Computed values

1. Sr10InRu4O20 in I4/m: DFT-r2SCAN magnetic moment at the Ru site 1.19 μ_B
2. Tl2MnSnSe4 in I-42m: r2SCAN+rVV10 average manganese spin moment with its induced spin polarisation included 5 μ_B
3. URb2S2Br2 in #139: r2SCAN+rVV10 splitting between the top valence band and the next same-spin band 0.12 eV
4. barium lanthanum selenide BaLa3Se4 in #65: r2SCAN+rVV10 minimum lanthanum–selenium bond distance d_min 3.02 Å, minimum barium–selenium bond distance d_min 3.17 Å
5. Ti2Ru3Si in Cmmm: DFT-r2SCAN mean atoms-in-molecules (AIM) basin volume for Ti 8.8 Å³, mean atoms-in-molecules (AIM) basin volume for Ru 17.6 Å³, mean atoms-in-molecules (AIM) basin volume for Si 11.7 Å³
6. sodium lithium ruthenium oxide Na3LiRuO5 in #2: r2SCAN shifted to the HSE06 gap principal index of refraction at λ = 589 nm with vibration direction 34° from c 1.16, n(589 nm) at 55° from the a axis 1.75, 589 nm refractive index along an indicatrix axis inclined at 36° to b 2.23
7. silver sodium nitrite in #43: DFT-r2SCAN E(VB) − E(VB−1) 0.00 eV
8. VFeNiSi in F-43m: DFT-r2SCAN Re(ε) at 633 nm 11, imaginary part of the dielectric function at 633 nm 20
9. intermetallic LiLaPdSn in #216: r2SCAN shifted to the HSE06 gap n_∞ 4.87, optical permittivity ε_opt 23.7, refractive index at 589 nm 3.43, direct-transition absorption onset at α = 1 × 10⁴ cm⁻¹ 0.92 eV, calculated absorption threshold measured from the band-gap energy 0.55 eV, direct-transition absorption onset at α = 10 × 10⁴ cm⁻¹ 0.95 eV
10. Ti4C2SeS in #187: DFT-r2SCAN λ_dip (reflectance) 440 nm, reflectance at the dip 33 %
11. intermetallic DyV6Sn6 in #191: DFT-r2SCAN occupation n_5p per Sn atom 2.9, occupied Sn 5p band center relative to the Fermi level -2.98 eV
12. intermetallic NbV3Ga2 in #12: DFT-r2SCAN Nb 4d partial density of states at the Fermi level per eV per Nb atom 0.52, V 3d partial density of states at the Fermi level per eV per V atom 0.81, Ga 4s partial density of states at the Fermi level per eV per Ga atom 0.011, Ga 4p partial density of states at the Fermi level per eV per Ga atom 0.098
13. silver cadmium fluoride Ag3Cd4F12 in #204: DFT-r2SCAN atomic volume 15.8 Å3/atom
14. barium copper beryllium fluoride BaCuBe2F8 in #12: r2SCAN+U V_zz at the Ba nucleus -16.4 ×10²¹ V/m², Ba quadrupolar asymmetry parameter η_Q 0.35, absolute value of the nuclear quadrupole coupling constant of barium 93.8 MHz, highest ν_NQR(Ba) 47.9 MHz, V_zz at the Cu nucleus 27.5 ×10²¹ V/m², Cu quadrupolar asymmetry parameter η_Q 0.10
15. Ba4SnTeBr2 in P2/m: r2SCAN+rVV10 worst-axis ρ_0λ 441 ×10⁻¹⁶ Ω m²
16. Sr2PoBr2 in P-3m1: r2SCAN+SOC spin-orbit-induced spin splitting in the valence band 0.00 meV, VB spin-splitting coefficient α 0.00 eV Å, SOC-induced conduction-band spin splitting 0.00 meV, spin-splitting strength α in the conduction band 0.00 eV Å
17. intermetallic FeCo in #227: DFT-r2SCAN mean net atomic charge of Fe from Bader analysis 0.13 e, mean net atomic charge of Co from Bader analysis -0.13 e
18. IrIn2 in Fddd: DFT-r2SCAN occupation n_5d per Ir atom 8.1, occupied Ir 5d band center relative to the Fermi level -2.56 eV, occupation n_5s per In atom 1.1, occupied In 5s band center relative to the Fermi level -5.73 eV, occupation n_5p per In atom 1.9, occupied In 5p band center relative to the Fermi level -3.79 eV
19. intermetallic NiPt3 in #12: DFT-r2SCAN heat of formation -0.08 eV per atom
20. calcium tin telluride Ca2SnTe3 in #71: r2SCAN+rVV10 E(VB) − E(VB−1) 1.04 eV
21. Sc3Hf2Sb3 in P63/mcm: DFT-r2SCAN occupation n_3d per Sc atom 2.0, occupied Sc 3d band center relative to the Fermi level -1.58 eV, occupation n_5d per Hf atom 3.4, occupied Hf 5d band center relative to the Fermi level -2.17 eV, occupation n_5s per Sb atom 1.5, occupied Sb 5s band center relative to the Fermi level -10.36 eV
22. intermetallic BaIr4Bi12 in #204: r2SCAN+rVV10 Im ε_inter at ħω = 0.5 eV 25, Im ε_inter at ħω = 0.75 eV 15, Im ε_inter at ħω = 1 eV 19, Im ε_inter at ħω = 1.25 eV 28, Im ε_inter at ħω = 1.5 eV 36, Im ε_inter at ħω = 2 eV 33
23. C14H12ClNO2S in #2: r2SCAN+rVV10 calculated smallest direct band-gap energy E_g,dir 3.29 eV
24. intermetallic WFe2Ni6 in #12: DFT-r2SCAN magnetic moment at the W site -0.42 μ_B, magnetic moment at the Fe site 2.77 μ_B
25. intermetallic La2Au2Zn in #127: DFT-r2SCAN occupation n_3d per Zn atom 10, occupied Zn 3d band center relative to the Fermi level -7.07 eV
26. rubidium gadolinium yttrium oxide Rb2GdYO4 in #164: DFT-r2SCAN ab-plane hole mass 2.8 mₑ
27. Al3PtRhNiZr3 in #174: DFT-r2SCAN absolute value of the nuclear quadrupole coupling constant of aluminum 3.23 MHz, highest ν_NQR(Al) 0.880 MHz
28. Sr2SnO4 in P42/ncm: DFT-r2SCAN bulk modulus K 123 GPa [measured: Sr2SnO4 (I4/mmm): bulk modulus 122 GPa (powder, synchrotron XRD in a diamond anvil cell)]
29. potassium neptunium vanadium sulfide K3NpV2S6 in #12: DFT-r2SCAN magnetic moment at the Np site 3.13 μ_B, magnetic moment at the V site 2.09 μ_B
30. ytterbium osmium germanide Yb4Os7Ge6 in #229: DFT-r2SCAN modulus of elasticity in shear 95.8 GPa, Young modulus 244 GPa, Poisson coefficient 0.27, calculated density 14.4 g/cm^3, bulk modulus 178 GPa, universal elastic anisotropy index 0.00
31. K3La2CeO6 in C2/m: r2SCAN+U effective electron mass along c* 0.70 mₑ, a-axis electron effective mass 0.97 mₑ, electron effective mass along b 0.97 mₑ
32. C10H6O4 in #43: r2SCAN+rVV10 occupation n_2p per C atom 2.6, occupied C 2p band center relative to the valence band maximum -5.02 eV, occupation n_1s per H atom 0.7, occupied H 1s band center relative to the valence band maximum -6.48 eV, occupation n_2p per O atom 4.3, occupied O 2p band center relative to the valence band maximum -4.42 eV